Simulation summary

crystal	symmetry	case	theory	remark	mean atomic volume [Å³ per atom]	expt.
LaAg2	P6/mmm	-	PW91	-	25.1	-
CdMgO₃Zn	P1	P1-ordered, unlike-pair fraction 53%	GGA-PBEsol	-	13.2	-
Pd₄Y₃	R3̄	-	PET-OMAD-S (machine-learned potential)	-	19.9	-
LuTaO4	P-4m2	at 4.5 GPa	GGA-PBE	-	10.9	LuTaO4 (P2/c) at ambient pressure: volume 11.92 Å³/atom (diffraction)
CeMg	Pm3̄m	-	GGA-PBEsol	-	26.5	volume 29.61 Å³/atom (diffraction)
O₆PbRuSr₂	P4/mmm	-	SevenNet-l3i5 (machine-learned potential)	-	14.2	-
PdRuSi₂Zr	I4̄m2	-	PET-OMat-S (machine-learned potential)	-	15.7	-
Ga₄GeTe₇	P3̄m1	-	DFT-LDA	-	25.7	-
ordered In₀.₄Al₀.₆P₀.₈As₀.₂	R3m	-	GFN1-xTB (tight binding)	-	23.4	-
Ni₂PdTb₂	P4/mbm	-	GGA-PBE	-	18.6	-
AlAsBN	R3m	-	DFT-LDA	-	12.2	-
chalcopyrite CuInSe₂	I4̄2d	(001) in-plane biaxial strain of +1.5%	PET-OMat-S+D3(BJ) (machine-learned potential)	-	24.5	unstrained CuInSe2 (I-42d): volume 24.24 Å³/atom (diffraction)
O₂Ti(B)	C2/m	ε_[010] = -3%, uniaxial	PET-OMat-S (machine-learned potential)	-	12.1	unstrained TiO2 (P42/mnm): volume 10.40 Å³/atom (diffraction)
ordered W₀.₅Mo₀.₅N	P3m1	-	GGA-PBEsol	-	9.9	-
NSeTa	P2₁/c	-	SevenNet-0 (machine-learned potential)	doubtful: it relaxed to a cell whose proportions differ from the given one's by over 8%	14.5	-
Nb2AlC MAX phase	P63/mmc	-3% biaxial strain in the (11-20) plane	MACE-MPA-0 (machine-learned potential)	-	14.3	-